DFT results

When tetragonal TaAu₃ in P4/mmm is calculated with HSE06, the DOS within ~0.2 eV of E_F is 0.409 states/eV per atom and the mean carrier speed at the Fermi energy is 8.745 10⁵ m/s. When rhombohedral Ni₃Zn₃Si in R3̄m is calculated with r2SCAN (remark: doubtful), the DOS within ~0.2 eV of E_F is 0.472 states/eV per atom. We ran LDA on InNiSn in F-43m and found that its DOS within ~0.2 eV of E_F is 0.354 states/eV per atom and its mean carrier speed at the Fermi energy is 9.570 10⁵ m/s. We ran LAK on Ru3GeSi2 in P4/mmm and found that its DOS within ~0.2 eV of E_F is 0.122 states/eV per atom. When orthorhombic molybdenum (Mo) in Fddd is calculated with TM, the DOS within ~0.2 eV of E_F is 0.738 states/eV per atom and the mean carrier speed at the Fermi energy is 4.956 10⁵ m/s. We ran r2SCAN on Cu3Au-type Mn₃Ge (+2.4% uniaxial strain along [001]) and found that its DOS within ~0.2 eV of E_F is 0.639 states/eV per atom, its mean carrier speed at the Fermi energy is 2.933 10⁵ m/s, its DOS spin polarization near E_F is -38.89 %, its largest atomic spin magnetic moment is 3.267 Bohr magnetons, its E_strained − E_unstrained is 3.483 meV/atom and its axial stress under uniaxial loading (tensile positive) is 3.469 GPa. In the lab, unstrained Mn3Ge (Pm-3m) shows an ordered moment of 0.87 μB (powder, for Mn, saturation magnetisation per Mn). We ran PBEsol on tetragonal TiVPd₂Si₄ in P4/mmm and found that its DOS within ~0.2 eV of E_F is 0.610 states/eV per atom. When Ba4PtP in P2/m (-0.5% biaxial strain in the (010) plane) is calculated with rMGGAC, the DOS within ~0.2 eV of E_F is 0.609 states/eV per atom. When rhombohedral VMo₂CrO₆ in R3 (at 4 GPa) is calculated with HSE06, the DOS within ~0.2 eV of E_F is 0.273 states/eV per atom. We ran vdW-DF-C09 on 1T-niobium(IV) selenide (+3.6% shear strain between [11-20] and [0001]) and found that its DOS within ~0.2 eV of E_F is 0.579 states/eV per atom, its mean carrier speed at the Fermi energy is 4.817 10⁵ m/s, its E_strained − E_unstrained is 1.949 meV/atom and its τ_shear is 0.856 GPa. We ran r2SCAN+rVV10 on cubic ScCu₄In in F4̄3m (+0.8% uniaxial strain along [001]) and found that its DOS within ~0.2 eV of E_F is 0.096 states/eV per atom, its E_strained − E_unstrained is 0.431 meV/atom and its axial stress under uniaxial loading (tensile positive) is 1.227 GPa. When rhombohedral AlSnSbTe₄ in R3m is calculated with r2SCAN+rVV10, the DOS within ~0.2 eV of E_F is 0.084 states/eV per atom. When cubic Sc₂PdAg in Fm3̄m is calculated with WC, the DOS within ~0.2 eV of E_F is 0.798 states/eV per atom and the mean carrier speed at the Fermi energy is 4.758 10⁵ m/s. We ran PBEsol on Mg5Y in P4/mmm and found that its DOS within ~0.2 eV of E_F is 0.610 states/eV per atom, its direction-averaged ω_p is 4.804 eV, its ω_p (basal plane) is 5.213 eV, its c-axis unscreened plasma energy is 3.858 eV, its orientation-averaged ρλ product is 13.13 10⁻¹⁶ Ω m² and its ρλ figure of merit for basal-plane transport is 11.37 10⁻¹⁶ Ω m². When trigonal CaPr₂S₃ in P3̄m1 is calculated with PBEsol, the DOS within ~0.2 eV of E_F is 2.063 states/eV per atom, the DOS spin polarization near E_F is 86.26 % and the largest atomic spin magnetic moment is 2.075 Bohr magnetons. When tetragonal V₂In in I4/mmm is calculated with LDA, the DOS within ~0.2 eV of E_F is 0.700 states/eV per atom and the mean carrier speed at the Fermi energy is 3.465 10⁵ m/s.